Calculated properties

According to DFT (PBEsol), Al2 La1 O6 Y1 (P4/mmm, No. 123) (+1.6% uniaxial deformation along [001], cell otherwise fixed) (remark: without LO-TO splitting) has a top zone-centre optical mode of 781 cm^-1. At the CHGNet 0.3.0 (machine-learned potential) level, a 2D sheet of Ga2 Se1 Te2 (remark: without LO-TO splitting) shows a top zone-centre optical mode of 212 cm^-1. At the DFT (PBE) level, Te1 Zn1 ((001) in-plane biaxial strain of +2.4%, no out-of-plane cell relaxation) (remark: without LO-TO splitting) shows a top zone-centre optical mode of 155 cm^-1. In the lab, unstrained Te1 Zn1 (zinc blende, F-43m) shows a highest zone-centre phonon of 177 cm⁻¹ (single crystal, 300 K, off-resonance Raman). According to GFN1-xTB (tight binding), CuPt-ordered GaP0.5As0.5 ((11-20) in-plane biaxial strain of +0.75%) (remark: without LO-TO splitting) has a top zone-centre optical mode of 296 cm^-1. At the GFN1-xTB (tight binding) level, ZrMoS4 (P-6m2) (remark: doubtful: it relaxed to a cell whose proportions differ from the given one's by over 8%; without LO-TO splitting) shows a top zone-centre optical mode of 366 cm^-1. According to PBE+D3(BJ), SnZnO2 (P4mm) (remark: without LO-TO splitting) has a top zone-centre optical mode of 515 cm^-1. According to DFT (PBEsol), C1 N1 Zr2 (P4/mmm, No. 123) (remark: without LO-TO splitting) has a top zone-centre optical mode of 521 cm^-1. According to PET-MAD-S 1.6 (machine-learned potential), ordered PbS0.5Se0.5 (R-3m, No. 166) ((0001) in-plane biaxial strain of +3%) (remark: without LO-TO splitting) has a top zone-centre optical mode of 178 cm^-1.